{"formula": "Al₆Ge₅", "sg": "R3̄c, rhombohedral", "case": "nickel substituting for aluminum, site fraction 1/24", "xc": "HSE", "calculated width of the largest electronic gap close to E_F [eV]": 0.252, "calculated E_LUMO − E_HOMO [eV]": 0.000}
{"formula": "yttrium scandate", "sg": "R3, rhombohedral", "case": "neutral oxygen vacancy (site 2 of 2), supercell of 30 atoms", "xc": "HSE", "calculated width of the largest electronic gap close to E_F [eV]": 3.525, "calculated E_LUMO − E_HOMO [eV]": 1.655, "experiment": "YScO3 (phase not stated): band gap = 5.8 eV (film, co-sputtered on Ge)"}
{"formula": "scheelite-type yttrium orthovanadate", "sg": "I4₁/a, tetragonal", "xc": "B3LYP", "calculated width of the largest electronic gap close to E_F [eV]": 4.852, "calculated E_LUMO − E_HOMO [eV]": 4.852, "experiment": "YVO4 (I41/amd): optical gap = 4.0 eV (approximate absorption edge)"}
{"formula": "Pt₃S₂Se₄", "case": "2D sheet", "xc": "r²SCAN", "calculated width of the largest electronic gap close to E_F [eV]": 1.590, "calculated E_LUMO − E_HOMO [eV]": 1.590}
{"formula": "rutile SnO2", "sg": "P42/mnm", "case": "Mo substituting for Sn, 1 in 8", "xc": "DD-r2SCANH", "remark": "doubtful", "calculated width of the largest electronic gap close to E_F [eV]": 1.988, "experiment": "undoped SnO2 (tetragonal, P42/mnm): band gap = 3.6 eV"}
{"formula": "In2AlPAs2", "sg": "I-4m2", "case": "neutral As-on-P antisite, 30-atom cell", "xc": "BEEF-vdW", "calculated width of the largest electronic gap close to E_F [eV]": 0.673, "calculated E_LUMO − E_HOMO [eV]": 0.673}
{"formula": "ZnSnSb2", "sg": "I-42d", "xc": "HSE", "calculated width of the largest electronic gap close to E_F [eV]": 0.486, "calculated E_LUMO − E_HOMO [eV]": 0.486, "experiment": "band gap = 0.4 eV (chalcopyrite, 298 K)"}
{"formula": "Li4ZnN2", "sg": "R-3m", "case": "neutral O interstitial, 28-atom cell", "xc": "HSE", "calculated width of the largest electronic gap close to E_F [eV]": 2.013, "calculated E_LUMO − E_HOMO [eV]": 2.013}
{"formula": "Ag₂HgSnSSe₃", "sg": "Cm, monoclinic", "xc": "HSE", "calculated width of the largest electronic gap close to E_F [eV]": 0.519, "calculated E_LUMO − E_HOMO [eV]": 0.519}
{"formula": "HfTiGe2O8", "sg": "Pmmm", "case": "S substituting for O (next to 1 Ge and 2 Ti), 6.25% S", "xc": "HSE12+SOC", "calculated width of the largest electronic gap close to E_F [eV]": 2.451, "calculated E_LUMO − E_HOMO [eV]": 2.451}
{"formula": "Cd₃SSe₂", "sg": "P3m1, trigonal", "xc": "vdW-DF3-opt2", "calculated width of the largest electronic gap close to E_F [eV]": 0.370, "calculated E_LUMO − E_HOMO [eV]": 0.370}
{"formula": "Ag₂HgSiS₄", "sg": "I4̄2m, tetragonal", "case": "gallium substituting for mercury, site fraction 1/4", "xc": "HSE", "calculated width of the largest electronic gap close to E_F [eV]": 0.586, "calculated E_LUMO − E_HOMO [eV]": 0.000}
{"formula": "K₂ScTlI₆", "sg": "R3, rhombohedral", "xc": "LDA", "calculated width of the largest electronic gap close to E_F [eV]": 2.075, "calculated E_LUMO − E_HOMO [eV]": 2.075}
{"formula": "Cu2HgSiS4", "sg": "Pmn21", "case": "V substituting for Si, 1 in 4", "xc": "r2SCAN+D3(BJ)", "calculated width of the largest electronic gap close to E_F [eV]": 0.335, "calculated E_LUMO − E_HOMO [eV]": 0.335}
{"formula": "ordered Cd₀.₆Zn₀.₄Se₀.₄Te₀.₆", "sg": "Cm, monoclinic", "case": "mercury substituting for cadmium (next to 4 Se), site fraction 1/9", "xc": "GW (G0W0 from r2SCAN)", "calculated width of the largest electronic gap close to E_F [eV]": 1.183, "calculated E_LUMO − E_HOMO [eV]": 1.183}
{"formula": "ZnHfN2", "sg": "I-42d", "xc": "DD-RSH-CAM", "calculated width of the largest electronic gap close to E_F [eV]": 3.748, "calculated E_LUMO − E_HOMO [eV]": 3.748}
{"formula": "ordered WS₀.₅Se₁.₅", "sg": "P3m1, trigonal", "case": "neutral selenium-on-sulfur antisite defect (site 2 of 2), supercell of 48 atoms", "xc": "GW (G0W0 from r2SCAN)", "calculated width of the largest electronic gap close to E_F [eV]": 1.187, "calculated E_LUMO − E_HOMO [eV]": 1.187}
{"formula": "Rb₂CrF₅", "sg": "P4/mmm, tetragonal", "case": "neutral fluorine vacancy (5-fold site), supercell of 32 atoms", "xc": "HSE", "calculated width of the largest electronic gap close to E_F [eV]": 2.587, "calculated E_LUMO − E_HOMO [eV]": 2.587, "total magnetization of the cell [Bohr magnetons]": 1, "largest local spin magnetic moment μ_spin [Bohr magnetons]": 3.142}
{"formula": "BaHSI", "sg": "P6₃mc, hexagonal", "case": "neutral oxygen interstitial, supercell of 32 atoms", "xc": "LAK", "calculated width of the largest electronic gap close to E_F [eV]": 3.668, "calculated E_LUMO − E_HOMO [eV]": 3.668}
{"formula": "ordered Sn₀.₅Ge₀.₅S₀.₅Se₁.₅", "sg": "P3m1, trigonal", "case": "neutral germanium-on-tin antisite defect (next to 3 S and 3 Se), supercell of 36 atoms", "xc": "B3PW91", "calculated width of the largest electronic gap close to E_F [eV]": 1.008, "calculated E_LUMO − E_HOMO [eV]": 1.008}
{"formula": "cubic caesium cadmium chloride", "sg": "Pm3̄m, cubic", "xc": "DD-RSH-CAM", "calculated width of the largest electronic gap close to E_F [eV]": 4.972, "calculated E_LUMO − E_HOMO [eV]": 4.972, "experiment": "CsCdCl3 (P63/mmc): optical gap = 4.75 eV (optical absorption)"}
{"formula": "Ag₃VS₃Se", "sg": "R3m, rhombohedral", "case": "cadmium substituting for silver, site fraction 1/12", "xc": "GAM", "remark": "doubtful", "calculated width of the largest electronic gap close to E_F [eV]": 0.289}
{"formula": "Ba₂LaTaO₆", "sg": "R3̄, rhombohedral", "case": "manganese substituting for tantalum, site fraction 1/4", "xc": "DD-RSH-CAM", "calculated width of the largest electronic gap close to E_F [eV]": 3.293, "calculated E_LUMO − E_HOMO [eV]": 0.000, "total magnetization of the cell [Bohr magnetons]": 2, "largest local spin magnetic moment μ_spin [Bohr magnetons]": 3.333}
{"formula": "InAl₅P₂Sb₄", "sg": "P1, triclinic", "case": "neutral oxygen interstitial, supercell of 36 atoms", "xc": "GGA-PBEsol", "calculated width of the largest electronic gap close to E_F [eV]": 0.596, "calculated E_LUMO − E_HOMO [eV]": 0.596}
{"formula": "alpha-arsenic selenide", "xc": "LDA", "calculated width of the largest electronic gap close to E_F [eV]": 1.224, "calculated E_LUMO − E_HOMO [eV]": 1.224, "experiment": "optical gap = 2.0 eV (monoclinic, single crystal, 10 K, direct-transition fit to absorption edge)"}
{"formula": "monoclinic zinc molybdate", "case": "lead substituting for zinc, site fraction 1/8", "xc": "r2SCAN+SOC", "calculated width of the largest electronic gap close to E_F [eV]": 1.637, "calculated E_LUMO − E_HOMO [eV]": 1.637, "experiment": "undoped ZnMoO4 (wolframite, P2/c): band gap = 3.22 eV"}
{"formula": "ordered MgSe₀.₅Te₀.₅", "sg": "P4/mmm, tetragonal", "xc": "HSE", "calculated width of the largest electronic gap close to E_F [eV]": 1.417, "calculated E_LUMO − E_HOMO [eV]": 1.417}
{"formula": "K₂CuP", "sg": "Cmcm, orthorhombic", "xc": "BLYP+D3(BJ)", "calculated width of the largest electronic gap close to E_F [eV]": 1.202, "calculated E_LUMO − E_HOMO [eV]": 1.202}
{"formula": "YSiO", "sg": "R3̄m, rhombohedral", "xc": "vdW-DF-cx", "calculated width of the largest electronic gap close to E_F [eV]": 0.588, "calculated E_LUMO − E_HOMO [eV]": 0.588}
{"formula": "Ca2Bi2O7", "sg": "Imma", "case": "Zr substituting for Bi (site 1 of 2), 1 in 8", "xc": "r2SCAN+D3(BJ)", "calculated width of the largest electronic gap close to E_F [eV]": 1.002, "calculated E_LUMO − E_HOMO [eV]": 0.081}
{"formula": "alpha-Y₂NCl₃", "xc": "HSE", "calculated width of the largest electronic gap close to E_F [eV]": 4.853, "calculated E_LUMO − E_HOMO [eV]": 4.853}
{"formula": "Cu2CdIn2Se5", "sg": "P1", "xc": "LC-ωPBE", "calculated width of the largest electronic gap close to E_F [eV]": 5.223, "calculated E_LUMO − E_HOMO [eV]": 5.223}